Crystal	Space group	Case	Theory	Remark	Result	experiment
CoCu7	P-6m2	on the lattice of Cu7Ag	PBEsol+DMFT	-	largest lasting moment of a d shell in the paramagnet 1.396 μB; largest instantaneous moment of a d shell 1.750 μB; mass enhancement of the quasiparticles 3.318	-
AlCo₆Ni	P4/mmm, no. 123	-	HSE06 hybrid DFT	-	computed band gap 0.00 eV	-
manganese disulfide	P3̄m1, no. 164	-	rev-vdW-DF2	-	computed band gap 0.00 eV	MnS2 (Pa-3): band gap 2.0 eV (approximate value quoted from Zhou et al.)
NiSrBr₆	R3̄, no. 148	-	DFT (PBEsol)	-	bulk modulus 30 GPa	-
Sc₃Te₄	I4̄3d, no. 220	at the lattice parameters of Np₃Te₄	r2SCAN meta-GGA	-	computed band gap 0.00 eV	-
Al₂Ga₅InAs₈	C2, no. 5	P = 4.5 GPa	DFT (PBEsol)	-	electron effective mass 0.08 m_e	-
MgCdC2N4	R-3m	-	GW (G0W0 from r2SCAN)	-	computed smallest direct gap 5.150 eV	-
VTaB₄	Pmma, no. 51	-	DFT (PBEsol)	without LO-TO splitting	highest zone-center phonon 949 cm-1	-
InCd₂NaS₄	Cm, no. 8	-	MACE-MPA-0 (machine-learned potential)	-	shear modulus (Hill average) 12.19 GPa; Young's modulus (Hill average) 33.27 GPa; Poisson's ratio (Hill average) 0.365; longitudinal speed of sound in a polycrystal 3.889 km/s; transverse speed of sound in a polycrystal 1.794 km/s; elastic Debye temperature 200.8 K	-
Al₂AuCuSe₄	I4̄, no. 82	P = 2 GPa	PBE0	-	computed smallest direct gap 2.530 eV	-
Ta₂Na₂Se₃S	P3m1, no. 156	under biaxial strain of -1% in the (0001) plane	HSE06 hybrid DFT	-	lattice constant a 3.441 Å; lattice constant c 14.87 Å; density 7.370 g/cm³; mean distance to the nearest neighbour 2.633 Å; shortest distance from Se to its first shell of neighbours 2.588 Å; longest distance from Se to its first shell of neighbours 2.919 Å	-
AgCu2Sn4	R-3m	-	r2SCAN meta-GGA	-	volume 21.4 Å³/atom	-
Sc₈B₂N₂Se₃S	C2/m, no. 12	at the lattice parameters of Sc₈C₂N₂Se₃S	BEEF-vdW	-	computed band gap 0.00 eV	-
Sn₂PtLaSi	I4mm, no. 107	at the lattice parameters of LaPtGe₂Si	AM05	-	density of states within about 0.2 eV of the Fermi level 0.276 states/eV per atom	-
CoIr₉Ru₂	P4/mmm, no. 123	-	optPBE-vdW	doubtful	largest spin moment on one atom 0.510 μB	-
Ga₂In₂ScN₅	Imm2, no. 44	-	DFT (PBEsol)	without LO-TO splitting	highest zone-center phonon 662 cm-1	-
calcium indate	I4/mmm, no. 139	-	r2SCAN+D3(BJ)	-	hole mass (harmonic mean over directions) 1.591 m_e	-
NaLi₂Ba₃SbBi₂	Cm, no. 8	-	DFT (PBEsol)	-	formation energy -0.85 eV/atom	-
Al₂Cu₂PtRu	Fmm2, no. 42	-	PET-OMat-S (machine-learned potential)	without LO-TO splitting	highest zone-center phonon 372 cm-1	-
Mo₂PtSe₂Te₄	P6̄m2, no. 187	under biaxial strain of -1% in the (0001) plane	r2SCAN+rVV10	-	strain normal to the (0001) plane 0.801 %	-
TiAg₂BeTe₄	Ama2, no. 40	-	r2SCAN meta-GGA	doubtful	hole mass (harmonic mean over directions) 0.949 m_e	-
aluminium monoxide	Imm2, no. 44	biaxially strained by -3% in the (010) plane, cell otherwise fixed	DFT (PBEsol)	doubtful	electron effective mass 0.65 m_e	-
Co₅Ru	P6̄2m, no. 189	-	DFT (PBEsol)	-	computed band gap 0.00 eV	-
VZrHfS₆	Cm, no. 8	ferromagnetic (010) sheets with alternating magnetization	rVV10	-	density 4.431 g/cm³; mean distance to the nearest neighbour 2.478 Å	-